Simulation summary

LAK predicts that Si2CGe [P3m1] has a volume of 15.8 Å³/atom.
MACE-MPA-0 (machine-learned potential) predicts that Ni8CoFe2Mn [Pmmm] has a lowest optical phonon at the zone centre (negative if imaginary) of 109.4 cm⁻¹.
PET-MAD-S 1.6 (machine-learned potential) gives SiC (silicon carbide) [P3m1] (-2.4% biaxial strain in the (10-10) plane) an energy relative to the unstrained cell of 19.95 meV/atom and a mean in-plane stress, positive in tension of -13.24 GPa.
DFT-r2SCAN gives KRbBrI [P4/mmm] (+2.4% biaxial strain in the (001) plane) a hole mass (harmonic mean over directions) of 1.466 m_e.
DFT-PBEsol predicts that GaAlInScN4 [Imma] (-1.6% biaxial strain in the (010) plane) has a volume of 10.1 Å³/atom.
r²SCAN+rVV10 gives Fe2Co3Ag3 [P4mm] a net moment of 1.42 μB/atom.
PBE0 gives SnPb3S4 [P4/mmm] (+2.4% biaxial strain in the (110) plane) a calculated band gap of 0.99 eV.
PET-OMat-S (machine-learned potential) gives Ni3Pt [Pmmm] (+0.8% uniaxial strain along [010]) an energy relative to the unstrained cell of 0.319 meV/atom and a uniaxial stress, positive in tension of 1.067 GPa.
DFT (LDA) predicts that a sheet of SnSSe (remark: doubtful) has an electron affinity of 5.96 eV.
DFT-PBEsol predicts that TaSSe [P-6m2] (on the lattice of ReSSe) has a density of states within about 0.2 eV of the Fermi level of 0.966 states/eV per atom.
DFT-HSE06 predicts that a sheet of Sc2SeTe2 has a calculated smallest direct gap of 2.030 eV.
PET-OMat-S (machine-learned potential) predicts that SnGeSb2Te5 [Cm] has an energy of formation of -0.13 eV/atom.
PET-OMat-S (machine-learned potential) gives ordered Sn0.5Ge0.5Pb3 [P-42m] an energy of formation of 0.26 eV/atom.
DFT-PBEsol predicts that SnHfSr2O6 [P4/mmm] has a mean electron mass of 0.32 m_e.
DFT (LDA) predicts that rock-salt aluminum antimonide [Fm-3m] has a density of states within about 0.2 eV of the Fermi level of 0.551 states/eV per atom and a mean Fermi velocity of 8.821 10⁵ m/s.
PBEsol+D3(BJ) gives ordered AlP0.5As0.5 [Pmn21] a calculated band gap of 1.19 eV.
DFT-PBEsol gives HfZrN [Pm] (+0.75% biaxial strain in the (001) plane) a volume of 15.5 Å³/atom.
DFT-PBE predicts that Ni2FeTeO6 [R3] (-1% biaxial strain in the (0001) plane) (remark: not the ground state) has a mean in-plane stress, positive in tension of -2.990 GPa.
PBE+U predicts that Ca2Ni2SiO7 [P-421m] has a lattice constant a of 7.781 Å and a lattice constant c of 5.170 Å.
DFT-PBEsol gives Li2TaAsO6 [R-3] an energy of formation of -2.19 eV/atom.
DFT (LDA) gives SnSi3 [P21/m] a density of states within about 0.4 eV of the Fermi level of 0.124 states/eV per atom.
DFT-PBEsol predicts that FeZnTe2 [Pmmm] has a volume of 21.2 Å³/atom.
GW (G₀W₀@LDA) gives rock-salt barium selenide (at 0.5 GPa) a calculated band gap of 2.93 eV. In experiments on BaSe (Fm-3m) at ambient pressure, the band gap is 3.7 eV.
DFT (LDA) predicts that L12 trinickel aluminide has a density of states within about 0.2 eV of the Fermi level of 1.034 states/eV per atom, a mean Fermi velocity of 2.275 10⁵ m/s, a spin polarisation near the Fermi level of -21.16 % and a largest spin moment on one atom of 0.182 μB. Experimentally, it has an ordered moment of 0.075 μB (cubic Cu3Au type (L1_2), for Ni, magnetisation).
DFT-PBEsol predicts that B2 FeCo has a lattice constant a of 2.799 Å, a density of 8.692 g/cm³, a mean distance to the nearest neighbour of 2.424 Å and a shortest distance from Co to another atom of 2.424 Å. In experiments on it, a = 2.856 Å (wairauite) and the density is 8.2 g/cm³ (wairauite).
DFT-r2SCAN predicts that a sheet of InGaSSe (-0.5% biaxial strain in its plane) (remark: doubtful) has an ionization energy of 6.04 eV.
SevenNet-l3i5+D3(BJ) (machine-learned potential) predicts that AlYSc2O6 [P-6m2] has a bulk modulus of 165 GPa.
MACE-MPA-0+D3(BJ) (machine-learned potential) gives InCu2AlO4 [P-3m1] (-2.4% biaxial strain in the (0001) plane) (remark: without LO-TO splitting) a top optical phonon of 741 cm-1.
HSE06@PBE gives Al3As2Sb [Imm2] a calculated band gap of 1.65 eV.
rigid-ion Morse (force field) gives Ti2CaBaO6 [R3m] (remark: doubtful; without LO-TO splitting) a top optical phonon of 848 cm-1.
DFT-PBEsol predicts that AgCo [Pm-3m] has a calculated band gap of 0.00 eV.
TPSS predicts that VTi2HfSi4 [Pmm2] (at 4 GPa) has a density of states within about 0.2 eV of the Fermi level of 0.527 states/eV per atom.